Crystal, Space group, Method, Remark, Result, measured
Mn2O3, R-3, hybrid DFT (HSE06), -, magnetization M 0.00 Bohr magnetons per atom, -
K₄H₃(OH), "Amm2, #38", rev-vdW-DF2, -, formation energy per atom -0.65 eV/atom, -
AgBI4, I-4, r2SCAN+rVV10, -, magnetization M 0.00 Bohr magnetons per atom, -
TaNb₂, "I4/mmm, #139", DFT (r2SCAN), -, formation energy per atom 0.00 eV/atom, -
Na₂Li₂HfTe₄, "C2/m, #12", DFT (r2SCAN), without LO-TO splitting, highest phonon wavenumber at q = 0 (without LO–TO splitting) 373 cm⁻¹, -
GeAsSe, "Pnna, #52", DFT (r2SCAN), -, volume 27.1 Å³ per atom, volume 24.94 Å³/atom (diffraction)
delta-GaSe, "P6₃mc, #186", r2SCAN+rVV10, -, conduction-band density of states effective mass 0.40 m0; lightest principal electron mass 0.28 m0; heaviest principal electron mass 0.32 m0; vertical energy gap from the conduction band edge to the next band up 0.52 eV; hole density-of-states effective mass 0.74 m0; hole effective mass in the lightest direction 0.15 m0, "GaSe (P63mc): hole mass 1.33 m_e (film, 2 layers, in the basal plane, room-temperature ARPES); GaSe (phase not stated): electron mass 1.6 m_e (along c)"
rock-salt MnO, -, DFT (r2SCAN), -, magnetization M 0.00 Bohr magnetons per atom, -
CuGa₄, "P4/mmm, #123", r2SCAN+rVV10, -, formation energy per atom 0.01 eV/atom, -
Cs₂CF₆, "Fm-3m, #225", hybrid DFT (HSE06), -, calculated minimum direct band gap 7.91 eV; theoretical density 3.80 g/cc; ΔE vs. competing phases 427 meV atom⁻¹, -
ScNi₂Pb, "Fm-3m, #225", DFT (r2SCAN), -, theoretical density 9.79 g/cc; ΔE vs. competing phases 76 meV atom⁻¹; cohesive energy per atom 4.33 eV/atom; total DOS at the Fermi energy 0.55 per eV per atom, -
Y₃Pd₄Cu₄Sb₄, "P-43m, #215", DFT (r2SCAN), -, theoretical density 8.25 g/cc; ΔE vs. competing phases 121 meV atom⁻¹; cohesive energy per atom 4.32 eV/atom; total DOS at the Fermi energy 0.26 per eV per atom, -
KTeO₂F, "Cc, #9", DFT (r2SCAN), -, magnetization M 0.00 Bohr magnetons per atom, -
Sr₂AgAuGe₂, "P-6m2, #187", DFT (r2SCAN), -, volume 25.7 Å³ per atom, -
Ba₂SmTaO₆, "C2/m, #12", DFT (r2SCAN), -, high-frequency relative permittivity 4.31; min. optical phonon freq. (Γ point) 44 cm⁻¹; highest phonon frequency at Γ with the non-analytical term correction 806 cm⁻¹; mean infrared-active phonon frequency 130 cm⁻¹, -
Th₃Cd₂C, "P4₁32, #213", DFT (r2SCAN), -, formation energy per atom -0.22 eV/atom, -